rVV10 predicts that rhombohedral ordered AlTe0.5Se0.25S0.25 (R3m, no. 160) has a directionally averaged hole effective mass (harmonic mean) of 0.351 m₀, a Voigt–Reuss–Hill shear modulus of 16.78 GPa, a Young's modulus (Voigt–Reuss–Hill average) of 42.33 GPa, an elastic tensor component C11 of 79.90 GPa and an elastic tensor component C12 of 22.38 GPa.

DFT (r2SCAN) gives TaCu (P4/nmm) a softest optical mode frequency at q = 0 (negative if unstable) of 104.1 cm^-1.

B3PW91 gives orthorhombic B5N3PAs (Imm2, no. 44) ((100)-plane biaxial strain: +1.5%) a computed band gap of 1.78 eV.

DFT (r2SCAN) gives tetragonal TiMnPt2 (I4/mmm, no. 139) a mean atomic volume of 15.0 A^3/atom.

WC predicts that trigonal ordered TaW0.5Mo0.5C2 (P3m1, no. 156) (using the Ta2WMoN4 cell parameters) has an average DOS within approximately ±0.2 eV of the Fermi level of 0.600 states/eV per atom.

HISS+SOC predicts that trigonal Nb4Ta3Mo2 (P-3m1, no. 164) has an average DOS within approximately ±0.2 eV of the Fermi level of 0.910 states/eV per atom.

PET-MAD-S 1.6+D3(BJ) (machine-learned potential) predicts that 2H-WS2 (P63/mmc) (remark: without LO-TO splitting) has a highest Γ-point phonon frequency of 425 cm^-1. Experiment gives it a highest zone-centre phonon of 438 cm⁻¹ (at 300 K, by infrared reflectance, on a pressed pellet).

DFT-PBEsol gives rhombohedral LaY3O6 (R3, no. 146) a mean atomic volume of 14.9 A^3/atom.

DFT-PBEsol gives Zr3TaC2N2 (R-3m) (-1.5% biaxial strain in the (0001) plane) a mean atomic volume of 11.6 A^3/atom.

PET-MAD-S 1.6 (machine-learned potential) predicts that tetragonal YLuV2Se8 (I-4, no. 82) has a mean atomic volume of 24.6 A^3/atom.

DFT (LDA) gives tetragonal Ti4RhPd (P4/mmm, no. 123) (-3% equibiaxial strain in (001), other strain components zero) an average DOS within approximately ±0.2 eV of the Fermi level of 0.657 states/eV per atom.

BEEF-vdW predicts that ScTiW4 (F-43m) has an average DOS within approximately ±0.2 eV of the Fermi level of 0.784 states/eV per atom, a Voigt–Reuss–Hill shear modulus of 78.88 GPa, a Young's modulus (Voigt–Reuss–Hill average) of 208.8 GPa, an elastic tensor component C11 of 278.5 GPa, an elastic tensor component C12 of 156.5 GPa and an elastic tensor component C44 of 93.65 GPa.